CaLaAu4 (Imm2) was studied in r2SCAN, where its elastic constant C44 equals 18.8 GPa, its elastic constant C55 equals 14.3 GPa and its elastic constant C66 equals 16.9 GPa.

Within r2SCAN+rVV10, tetragonal C24H28LiN8PrS4 (I-4) is found to have an electric field gradient Vzz at Li of -0.054 ×10²¹ V/m², an asymmetry parameter of the electric field gradient at Li of 0.00, a magnitude of the Li quadrupole coupling constant of 0.052 MHz, a highest nuclear quadrupole resonance frequency of lithium of 0.026 MHz, an electric field gradient Vzz at S of 19.1 ×10²¹ V/m² and an asymmetry parameter of the electric field gradient at S of 0.42.

Within r2SCAN+rVV10, trigonal AgScP2Se6 (P-31c) is found to have a mean net atomic charge of Ag from Bader analysis of 0.37 e, a mean net atomic charge of Sc from Bader analysis of 1.78 e, a mean net atomic charge of P from Bader analysis of 0.42 e and a mean net atomic charge of Se from Bader analysis of -0.50 e.

Within r2SCAN+U, monoclinic Sr3BiMn2Ti2O12 (C2/m) is found to have an elastic constant C44 of 96.6 GPa, an elastic constant C55 of 108 GPa, an elastic constant C66 of 107 GPa, an elastic constant C15 of 8.4 GPa, an elastic constant C25 of 1.0 GPa and an elastic constant C35 of 10.7 GPa.

Within r2SCAN, orthorhombic MoP2 (Cmc2_1) is found to have an electric field gradient Vzz at Mo of 7.05 ×10²¹ V/m², an asymmetry parameter of the electric field gradient at Mo of 0.81, a magnitude of the Mo quadrupole coupling constant of 3.75 MHz and a highest nuclear quadrupole resonance frequency of molybdenum of 1.02 MHz.

Na3TiCl6 (P21/c) was studied in r2SCAN+U, where its electron effective mass in a direction tilted 4 degrees from the c axis equals 5.6 m_e, its conduction-band effective mass 4° off the bc-plane normal equals 8.3 m_e and its effective electron mass in the b direction equals 12 m_e.

Within r2SCAN+rVV10, trigonal Eu2GeI6 (P-31m) is found to have a V/N of 41.1 Å³/atom.

orthorhombic Mn2AsP (Pmma) was studied in r2SCAN, where its ε2^inter(0.5 eV) equals 67, its ε2^inter(0.75 eV) equals 56, its ε2^inter(1 eV) equals 27, its ε2^inter(1.25 eV) equals 20, its ε2^inter(1.5 eV) equals 16 and its ε2^inter(2 eV) equals 13.

Ni5P6TeO24 (R3) was studied in r2SCAN+U, where its in-plane (ab) hole effective mass equals 7.3 m_e.

Within r2SCAN, monoclinic Ca3Mg2Sn4 (C2/m) is found to have a mean net atomic charge of Ca from Bader analysis of 1.38 e, a mean net atomic charge of Mg from Bader analysis of 1.44 e and a mean net atomic charge of Sn from Bader analysis of -1.75 e.

Within r2SCAN+U, triclinic MgFe2NbO6 (P1) is found to have a net magnetic moment μ of 0.10 Bohr magnetons per atom.

Na2SrVO(PO4)2 (Pnma) was studied in r2SCAN+U, where its shear elastic modulus equals 49.8 GPa, its Young's modulus equals 126 GPa, its Poisson's ratio (μ) equals 0.26, its crystal density equals 3.59 g/cc, its bulk modulus B equals 87.8 GPa and its universal elastic anisotropy (AU) equals 0.10.

Within r2SCAN, tetragonal BaMg4Pd2 (P4_2/mnm) is found to have a V/N of 22.8 Å³/atom.

Tb3Ni7B2 (P63/mmc) was studied in r2SCAN, where its Drude plasma energy ħΩ_p equals 2.53 eV, its rms electron group velocity at EF equals 2.62 ×10⁵ m/s, its figure of merit ρ0λ equals 21.5 ×10⁻¹⁶ Ω m², its min. plasma freq. equals 2.49 eV, its ħω_p (max) equals 2.62 eV and its product of resistivity and electron mean free path along the most favourable axis equals 21.4 ×10⁻¹⁶ Ω m².

Within r2SCAN, tetragonal VAgAl (P4/nmm) is found to have an average volume of vanadium atoms by Bader partitioning of 13.1 Å³, an average volume of silver atoms by Bader partitioning of 20.3 Å³ and an average volume of aluminum atoms by Bader partitioning of 12.0 Å³.

NaAgRuF6 (P-31c) was studied in r2SCAN shifted to the HSE06 gap, where its index of refraction at 589 nm for light polarized perpendicular to the c-axis equals 1.90 and its nc(589 nm) equals 1.85.

monoclinic Nb2MnSi2 (C2/m) was studied in r2SCAN, where its DOS(EF) equals 0.35 per eV per atom.

Within r2SCAN+rVV10 shifted to the HSE06 gap, monoclinic LaAuS2 (P2_1/m) is found to have a theoretical blueshift of the absorption onset from the bandgap of 0.70 eV, a direct absorption onset at α = 10 μm⁻¹ of 3.09 eV, a linear absorption coefficient (direct transitions, 589 nm) of 0.10 per μm and a photovoltaic efficiency limit of a 0.5 μm film from direct optical transitions of 10.4 %.

Within HSE06, LiMn2O4 (C2/m) is found to have a theoretical direct gap Eg^dir of 2.38 eV. When LiMn2O4 (Fd-3m) is measured, the band gap is 1.2 eV.

BaAlSi4O3N5 (Cmc21) was studied in r2SCAN, where its shear elastic modulus equals 81.8 GPa, its Young's modulus equals 207 GPa, its Poisson's ratio (μ) equals 0.27, its crystal density equals 3.62 g/cc, its bulk modulus B equals 147 GPa and its universal elastic anisotropy (AU) equals 0.57.

Within r2SCAN, W3Mo (I4/mmm) is found to have a W–Mo nearest-neighbor distance of 2.74 Å and a W–W nearest-neighbor distance of 2.74 Å.

Within r2SCAN+U+rVV10, monoclinic RbMnICl2 (P2_1/m) is found to have a V/N of 33.9 Å³/atom.

Within r2SCAN, tetragonal LiBiCu2F8 (I422) is found to have a formation energy from the elements of -2.29 eV per atom.

Within r2SCAN, tetragonal Sr2Pt4ZnSn3 (P-4m2) is found to have a formation energy from the elements of -0.82 eV per atom.